Task: estimate the SevenNet-0 (machine-learned potential) result for Au2F8LiNa (C2/m, #12) ((001) biaxial strain, ε = +1.2%).
Answer: volume 15.3 Å³ per atom

Q: What does PET-OMat-S+D3(BJ) (machine-learned potential) give for GaAl2N3 (I-4m2) (-1.5% uniaxial strain along [001])?
A: The volume is 10.7 Å³ per atom.

In the lab, unstrained NiTiO3 (R-3) shows a volume of 10.08 Å³/atom (diffraction).
Q: What does r²SCAN give for ilmenite NiTiO3 (R-3) (-1% uniaxial strain along [0001]) (remark: not the ground state)?
A: The volume is 10.0 Å³ per atom.

Task: estimate the rVV10 result for Nb2O2IBr3 (P1).
Answer: volume 24.3 Å³ per atom

Task: estimate the r²SCAN result for AsBi3KRb3Sr4 (I4mm, #107).
Answer: volume 45.6 Å³ per atom

Experimentally, unstrained MnPd (Pm-3m) has a volume of 15.63 Å³/atom (diffraction).
Q: What does PBEsol give for CsCl-type MnPd ((001) biaxial strain, ε = -1.2%) (remark: not the ground state)?
A: The volume is 14.5 Å³ per atom.

Task: estimate the r²SCAN result for Y2Au2Ga (Cmmm).
Answer: volume 22.2 Å³ per atom

Q: What does PBEsol give for Al3Co (P4/mmm, #123)?
A: The volume is 13.9 Å³ per atom.

Task: estimate the r²SCAN result for AgAlSiTe2Se2 (C2).
Answer: volume 28.1 Å³ per atom

In the lab, RuSiTi (Ima2) shows a volume of 14.16 Å³/atom (diffraction).
Q: What does PET-OMat-S (machine-learned potential) give for RuSiTi (I4mm, #107)?
A: The volume is 14.1 Å³ per atom.

Experiment gives Ti (P63/mmc) a volume of 17.66 Å³/atom (diffraction).
Task: estimate the SevenNet-l3i5 (machine-learned potential) result for alpha-Ti (P63/mmc).
Answer: volume 17.4 Å³ per atom

Task: estimate the PBEsol result for AuO2Y (R-3m, #166).
Answer: volume 16.2 Å³ per atom

Q: What does PBEsol give for Cd5ZnSSe5 (R3) (-1% biaxial strain in the (0001) plane)?
A: The volume is 26.2 Å³ per atom.

Q: What does r²SCAN give for In2PSb (R3m) (at 3 GPa)?
A: The volume is 28.8 Å³ per atom.

Q: What does HSE06 give for Lu2TiO5 (C2/c)?
A: The volume is 12.6 Å³ per atom.

Q: What does MACE-MPA-0 (machine-learned potential) give for BaLaNiO4 (I4mm, #107)?
A: The volume is 14.4 Å³ per atom.